First-principles data

r2SCAN run on SnCs2Cl5Br [I4mm], same cell size and shape as Cs2GeCl5Br finished: computed band gap Eg = 2.68 eV
PBEsol+D3(BJ) run on C8H6S2 [P21/c] finished: computed band gap Eg = 2.63 eV
PBEsol+DMFT run on FeCoNi2 [Imm2], on the lattice of RuCoNi2 finished: computed band gap Eg = 0.00 eV
r2SCAN run on Sn4SO7 [R3], [0001], [1-100] shear strain component = +4.5% finished: computed band gap Eg = 0.66 eV
HSE06 run on ordered Ti5Zn4In0.5Ga0.5 [I4/mmm] finished: computed band gap Eg = 0.00 eV
LDA run on TiCl2 [Fmm2], -0.5% biaxial strain in the (010) plane finished: computed band gap Eg = 0.75 eV
BEEF-vdW run on Sn [C2/m] finished: computed band gap Eg = 0.00 eV; vs observed: Sn (Fd-3m): band gap = 0 eV (at an unstated temperature)
PBEsol run on Ta-Ru compound TaRu3 [I4/mmm], same cell size and shape as TaAl3 finished: computed band gap Eg = 0.00 eV